CoMgH7 (#15) was studied in PBEsol, where its volumetric mass density equals 1.97 g/cm3. Pt3LaAs (#129) was studied in r²SCAN, where its volumetric mass density equals 13.73 g/cm3, its energy relative to competing phases equals 35 meV atom⁻¹, its cohesive energy equals 5.77 eV atom⁻¹ and its density of states at the Fermi level equals 0.36 per eV per atom. Within vdW-DF-cx, Pb2TeBr2 (#166) is found to have an E_form of -0.66 eV atom⁻¹. Within HSE06, CdBiAgO4 (#10) is found to have a calculated direct gap Eg^dir of 1.39 eV. MgRuCuGa (F-43m) was studied in r²SCAN, where its shear modulus G equals 44 GPa and its Young's modulus (Y) equals 119 GPa. Within r²SCAN, C15 Os2Ce is found to have a shear modulus G of 24 GPa and a Young's modulus (Y) of 70 GPa. Within r²SCAN, CrNaRbO4 (#82) is found to have a magnetization M of 0.00 μB per atom. Within r²SCAN, CuSmS2 (#14) is found to have an average volume per atom of 19.4 Å3/atom. Measurements on it find a volume of 19.29 Å³/atom (diffraction).